First-principles data

orthorhombic YFeO3 (Pnma) | r2SCAN+U | shear modulus 91 GPa | modulus of elasticity in tension 236 GPa
YScO2 (R-3m) | r²SCAN | shear modulus 57 GPa | modulus of elasticity in tension 149 GPa
SnSb4As3 (P-3m1) | r²SCAN | shear modulus 19 GPa | modulus of elasticity in tension 48 GPa
FeCo4Ni2CuB4 (Pm) | r²SCAN | shear modulus 119 GPa | modulus of elasticity in tension 307 GPa
Sc3Zn2Al6Ge (Pmmm) | GGA-PBEsol | shear modulus 68 GPa | modulus of elasticity in tension 163 GPa
Sc3CoGa2Al9 (P4/mmm) | r²SCAN | shear modulus 77 GPa | modulus of elasticity in tension 184 GPa
Zn5Te4S (Imm2) | r2SCAN+rVV10 | shear modulus 27 GPa | modulus of elasticity in tension 69 GPa
Ag3Cu3P2S8 (P1) | r²SCAN | shear modulus 23 GPa | modulus of elasticity in tension 61 GPa
HgBe5I12 (C2) | r²SCAN | shear modulus 5 GPa | modulus of elasticity in tension 13 GPa
BiAsO4 (I41/a) | r²SCAN | shear modulus 43 GPa | modulus of elasticity in tension 118 GPa
K2Ba2FeNb3O12 (R3m) | r2SCAN+U | shear modulus 86 GPa | modulus of elasticity in tension 217 GPa
BaSiN2 (Cmce) | r²SCAN | shear modulus 41 GPa | modulus of elasticity in tension 108 GPa
V2Mo (P-3m1) | r²SCAN | shear modulus 64 GPa | modulus of elasticity in tension 175 GPa
InTeSe (P2_1/c) | r2SCAN+rVV10 | shear modulus 13 GPa | modulus of elasticity in tension 33 GPa
Pb3SbF9 (P4/nmm) | r2SCAN+rVV10 | shear modulus 20 GPa | modulus of elasticity in tension 54 GPa
Se2S (C2) | r²SCAN | shear modulus 7 GPa | modulus of elasticity in tension 17 GPa
Cs8Zn3BeTi4O16 (P1) | r²SCAN | shear modulus 24 GPa | modulus of elasticity in tension 63 GPa
Cs3AlBi2 (C2/m) | r2SCAN+rVV10 | shear modulus 5 GPa | modulus of elasticity in tension 14 GPa
Th(CN2)2 (Fddd) | r2SCAN+rVV10 | shear modulus 47 GPa | modulus of elasticity in tension 126 GPa
gallium phosphide (P4_2/mnm) | r²SCAN | shear modulus 40 GPa | modulus of elasticity in tension 104 GPa [measured: GaP (F-43m): shear modulus = 55.3 GPa (isotropic average of measured elastic constants), Young's modulus = 140 GPa]
Sr3RuO5 (P4/mbm) | r²SCAN | shear modulus 64 GPa | modulus of elasticity in tension 165 GPa
ZnHfN2 (P3m1) | r²SCAN | shear modulus 93 GPa | modulus of elasticity in tension 243 GPa
PaNb3O6 (R-3) | r²SCAN | shear modulus 52 GPa | modulus of elasticity in tension 138 GPa
BiSbSeS3 (C2/m) | r2SCAN+rVV10 | shear modulus 16 GPa | modulus of elasticity in tension 41 GPa